Simulation summary

Compound, Space group, Case, measured, Method, Remark, Result
ordered Ge₀.₂₅Si₀.₇₅, No. 160, under biaxial strain of +3% in the (0001) plane, -, PBE, -, cell volume per atom 22.3 Å³/atom
Ti₄Mo₂BN, No. 164, -, -, PET-OMat-S (machine-learned potential), -, formation energy from the elements -0.44 eV atom⁻¹
ZrNbRu₂Si₂, No. 6, under biaxial strain of +2% in the (010) plane, -, PBEsol, -, "near-Fermi-level density of states (DOS, window half-width ≈ 0.4 eV) 0.718 states/eV per atom; mean in-plane stress σ_∥ (positive = tensile) 4.786 GPa"
ferroelectric cesium dihydrogen phosphate, -, under biaxial strain of -0.8% in the (001) plane, unstrained CsH2PO4 (P21): volume 14.64 Å³/atom (diffraction), PET-OMat-S (machine-learned potential), -, cell volume per atom 15.4 Å³/atom
cubic strontium titanate, No. 221, under uniaxial strain of -1.2% in the [111] direction, -, LDA, -, strain energy 1.658 meV/atom; stress along the uniaxial loading direction (positive for tension) -3.622 GPa
Li₂BiNbO₆, No. 146, -, -, PET-MAD-S 1.6 (machine-learned potential), -, cell volume per atom 11.0 Å³/atom
Mg₃Ir, No. 194, -, -, LAK, doubtful, "near-Fermi-level density of states (DOS, window half-width ≈ 0.2 eV) 0.300 states/eV per atom"
Cr3Si-type V₃As, -, under biaxial strain of +1% in the (110) plane, -, PBE, -, strain energy 2.787 meV/atom; mean in-plane stress σ_∥ (positive = tensile) 3.454 GPa
La₃NbO₇, No. 63, under uniaxial strain of -4.5% in the [100] direction, -, PBE, -, strain energy 15.94 meV/atom; stress along the uniaxial loading direction (positive for tension) -7.115 GPa
RuAl2, I4/mmm, at 4 GPa, -, PBE, -, cell volume per atom 13.7 Å³/atom
2H-tin disulfide, -, -, smallest direct gap 2.88 eV (optical measurement), HSE06@PBE, -, calculated E_g (direct) 2.594 eV
ordered W₀.₅Mo₀.₅O₃, No. 35, "under uniaxial strain of +3% in the [001] direction, other dimensions fixed", -, PET-OMAD-S (machine-learned potential), -, strain energy 5.519 meV/atom; stress along the uniaxial loading direction (positive for tension) 3.771 GPa
ordered Mg₀.₅Zn₀.₅Se, No. 160, under uniaxial strain of +1.5% in the [0001] direction, -, PBE, -, cell volume per atom 25.4 Å³/atom
CoAgAl, No. 156, -, -, SCAN, -, net magnetic moment μ 0.52 μB per atom
Ga6P4SbAs, Pm, -2.4% biaxial strain in the (001) plane, -, PBEsol, -, longest Sb–X distance (X = first-shell neighbor) 2.585 angstrom; strain component in the direction normal to (001) 1.152 %
Sr₂ZrFeO₆, No. 225, -, -, PBEsol, -, "near-Fermi-level density of states (DOS, window half-width ≈ 0.2 eV) 0.359 states/eV per atom; electron spin polarization in an energy window around E_F -99.98 %; maximum local spin moment 1.696 Bohr magnetons"
BePTe₃, -, atomically thin sheet, -, PBEsol, -, valence band maximum below the vacuum level 4.86 eV
ZrGeSi₂O₈, No. 6, -, -, HSE06@PBE, -, calculated E_gap 3.55 eV
tantalum arsenide, No. 194, -, -, PW91, -, "near-Fermi-level density of states (DOS, window half-width ≈ 0.2 eV) 0.300 states/eV per atom; mean Fermi speed 3.769 10⁵ m/s"
germanium, -, -, "microindentation hardness 800 kgf/mm² (single crystal), longitudinal speed of sound 5400 m/s, transverse speed of sound 3.18 km/s (298 K, quasi-isotropic), Debye temperature 374 K (compiled low-temperature limit)", LDA, -, empirical Vickers hardness estimate 7.317 GPa; polycrystalline P-wave velocity 5.051 km/s; transverse elastic wave velocity in the polycrystal 3.015 km/s; Debye temperature from elastic constants 351.3 K
ordered Si₀.₁₂₅Ge₀.₈₇₅, No. 215, under biaxial strain of +2% in the (110) plane, -, PBEsol, -, lowest optical-branch frequency at the BZ center (negative for an imaginary mode) 74.16 cm-1
BiSbSe₂Te, No. 160, under biaxial strain of +0.75% in the (0001) plane, -, PET-OMat-S+D3(BJ) (machine-learned potential), -, cell volume per atom 29.3 Å³/atom
yttrium oxide, No. 167, -, -, LDA, -, lowest optical-branch frequency at the BZ center (negative for an imaginary mode) 160.3 cm-1
TiSiN2O, Cc, +0.5% uniaxial strain along [001], -, PBE+rVV10L, -, calculated E_gap 2.50 eV